Sr2Rh4NiP3 [P-4m2] was studied in SevenNet-0 (machine-learned potential), where its volume equals 17 Å³ per atom.
FeMnO₁₄Sb₃Y₃ [R3̄m] was studied in PET-OMat-S (machine-learned potential), where its volume equals 13 Å³ per atom.
AlB₄N₅ [I4̄m2] was studied in DFT-LDA, where its hole mass (harmonic mean over directions) equals 0.978 m_e.
MnFe2PtNi2 [P4mm] (+1% biaxial strain in the (001) plane) was studied in MACE-MPA-0 (machine-learned potential), where its volume equals 13 Å³ per atom.
Within HSE06 hybrid DFT, AsAu₂Cs₄P [Amm2] (uniaxial ε_[100] = -2.4%, ε⊥ = 0) is found to have a mean distance to the nearest neighbour of 3.052 Å, a shortest distance from As to its first shell of neighbours of 2.508 Å and a longest distance from As to its first shell of neighbours of 2.508 Å.
Within HSE06 hybrid DFT, Be₂Cd₄HgMgTe₈ [Imm2] (+3.6% shear, axes [001] and [010]) is found to have a mean distance to the nearest neighbour of 2.635 Å, a shortest distance from Te to its first shell of neighbours of 2.468 Å and a longest distance from Te to its first shell of neighbours of 2.884 Å.
Within HSE06+D3, C₆I₂N₄S₂ [P2₁/c] (under 6 GPa pressure) is found to have a volume of 14 Å³ per atom.
PdNSe2F6 [Cmmm] was studied in r2SCAN+D3(BJ), where its volume equals 15 Å³ per atom.
Within MACE-MPA-0 (machine-learned potential), Nb5Pd2 [I4/mmm] is found to have an elastic constant C44 of 40.63 GPa, a Poisson's ratio (Hill average) of 0.373, a longitudinal speed of sound in a polycrystal of 5.220 km/s, a transverse speed of sound in a polycrystal of 2.347 km/s and an elastic Debye temperature of 304.7 K.
Within PBEsol+DMFT, manganese boride (MnB₄) [Pnnm] (uniaxial ε_[001] = +1.5%, ε⊥ = 0) is found to have a theoretical band gap of 0.0 eV.
PtPd₇ intermetallic [Cmmm] (uniaxial strain ∥ [001]: -1.5%) was studied in r2SCAN meta-GGA, where its longest distance from Pd to its first shell of neighbours equals 2.794 Å and its mean transverse strain equals 0.675 %.
CsLiHgF6 [P-31c] was studied in PET-MAD-S 1.6 (machine-learned potential), where its bulk modulus equals 26 GPa.
Within vdW-DF-cx, CN₂Ni [P6₃/mmc] (lattice fixed to that of PbCN₂) is found to have a theoretical band gap of 0.0 eV.
lead zirconium niobium oxide (Pb₃ZrNb₂O₉) [Cm] was studied in DFT (PBEsol), where its theoretical band gap equals 0.0 eV.
Within HSE06 hybrid DFT, BaHIO [P6₃mc] is found to have a mean electron effective mass of 0.35 electron masses.
Within r2SCAN+D3(BJ)-ATM+SOC, Al₂Ba₃GaIr₃Sr₃ [Cm] (uniaxial strain ∥ [010]: -0.8%) is found to have a density of states within about 0.4 eV of the Fermi level of 0.761 states/eV per atom.
Within r2SCAN+D3(BJ), cadmium mercury sulfide (CdHgS₂) [P4/mmm] is found to have a density of states within about 0.2 eV of the Fermi level of 0.223 states/eV per atom and a mean Fermi velocity of 4.587 10⁵ m/s.
Within DFT (PBEsol), CrN [P63/mmc] (-1% uniaxial strain along [1-100]) is found to have a volume of 8 Å³ per atom. When unstrained CrN (Fm-3m) is measured, the volume is 8.92 Å³/atom (diffraction).
Ga4SeS3 [Cmmm] was studied in r2SCAN meta-GGA, where its density of states within about 0.2 eV of the Fermi level equals 0.389 states/eV per atom.
Within DFT (PBEsol), Sc2Cu11AuIn2 [I4/mmm] is found to have a volume of 14 Å³ per atom.
HfTi5C4 [P3m1] (at 12 GPa) was studied in DFT-LDA, where its density of states within about 0.2 eV of the Fermi level equals 0.343 states/eV per atom.
CaYAg₂Sn₂ intermetallic [P3̄m1] was studied in HSE06 hybrid DFT, where its volume equals 25 Å³ per atom.
CoIn₃ intermetallic [P4₂/mnm] (uniaxial ε_[110] = +2.25%, ε⊥ = 0) was studied in DFT (PBEsol), where its energy relative to the unstrained cell equals 4.767 meV/atom and its uniaxial stress, positive in tension equals 3.334 GPa.
Pt₂Re₂Se₅Te₃ [P3m1] was studied in rev-vdW-DF2, where its net magnetic moment equals 0.0 μB per atom.